DFT results

HfMoZrTiO8 [P2] / GGA-PBEsol / computed band gap E<sub>g</sub> 0.00 eV
GeSi2 [I-4m2], +2% uniaxial strain along [001] / HSE06@PBE / computed band gap E<sub>g</sub> 1.04 eV
monoclinic HfZrNi<sub>2</sub>Si<sub>4</sub> (hafnium zirconium nickel silicide) [Pm], +1.5% (001) biaxial strain / DFT-LDA / computed band gap E<sub>g</sub> 0.00 eV
MnBr<sub>2</sub> (manganese(II) bromide), two-dimensional structure / LDA (VWN) / computed band gap E<sub>g</sub> 1.27 eV
cubic germanium telluride / SCAN (remark: doubtful: the gap is so narrow that the bands may be crossed or inverted) / computed band gap E<sub>g</sub> 0.09 eV [lab value: GeTe (amorphous): optical gap = 0.5 eV (300 K, photon energy where absorption coefficient is 100 cm-1, optical absorption)]
InGaAl2Sb4 [Pmm2] / GW (G₀W₀@PBE) / computed band gap E<sub>g</sub> 0.95 eV
rhombohedral SnPbSTe [R3m] / HSE06@PBE / computed band gap E<sub>g</sub> 0.39 eV
rhombohedral Bi2Se3 [R-3m] / HSE06@PBE / computed band gap E<sub>g</sub> 0.52 eV [lab value: band gap = 0.3 eV (quintuple-layer structure, ARPES)]